DFT results

When Ba2Zr2N3F3 (space group P-4m2) is calculated with DFT (PBEsol), the cell volume per atom is 15.6 Å^3/atom. We ran DFT (PBE) on BaCaHf2O6 (space group P4/mmm) and found that its cell volume per atom is 14.3 Å^3/atom. When MnFeNi2 (space group Imm2) is calculated with PET-OMat-S (machine-learned potential), the cell volume per atom is 11.0 Å^3/atom. When Ba3SnS5 (space group I4/mcm) (+1% biaxial strain parallel to (001)) is calculated with PET-OMAD-S+D3(BJ) (machine-learned potential), the cell volume per atom is 26.6 Å^3/atom. We ran BLYP+U on Ca2TiSnO6 (space group P4/mmm) and found that its cell volume per atom is 13.0 Å^3/atom. We ran DFT (PBEsol) on NiAs-type titanium monoantimonide and found that its cell volume per atom is 21.3 Å^3/atom. Measurements on it find a volume of 22.91 Å³/atom (diffraction). We ran SevenNet-l3i5 (machine-learned potential) on Tl3AsSe2S (space group Cm) (external pressure of 2 GPa) and found that its cell volume per atom is 27.3 Å^3/atom. We ran r2SCAN meta-GGA on BiFeO3 (space group R3m) and found that its cell volume per atom is 12.9 Å^3/atom. Experiment gives BiFeO3 (R3c) a volume of 12.48 Å³/atom (diffraction). When IrMoO5 (space group Amm2) (+3% biaxial strain parallel to (001)) is calculated with SevenNet-l3i5 (machine-learned potential), the cell volume per atom is 13.9 Å^3/atom. When wurtzite CdTe (space group P63mc) is calculated with DFT (PBEsol), the cell volume per atom is 34.3 Å^3/atom. When CdTe (F-43m) is measured, the volume is 34.01 Å³/atom (diffraction). When TaNb3As2P2 (space group Pmm2) (under uniaxial strain of +1.2% in the [001] direction) is calculated with r2SCAN meta-GGA, the cell volume per atom is 16.8 Å^3/atom. We ran GFN1-xTB (tight binding) on ordered GaP0.5As0.5 (space group R3m) and found that its cell volume per atom is 23.2 Å^3/atom. When Zr2Nb6C3N5 (space group P3m1) (+1.5% biaxial strain in the (0001) plane) is calculated with PET-MAD-S 1.6 (machine-learned potential), the cell volume per atom is 12.0 Å^3/atom. When Mn3SeO6 (space group R-3) is calculated with CHGNet 0.3.0 (machine-learned potential), the cell volume per atom is 11.8 Å^3/atom. When Ag5F3I2 (space group Immm) (external pressure of 3 GPa) is calculated with MACE-MPA-0+D3(BJ) (machine-learned potential), the cell volume per atom is 18.4 Å^3/atom. We ran PBE+U on Mg2NiF6 (space group P42/mnm) and found that its cell volume per atom is 11.3 Å^3/atom.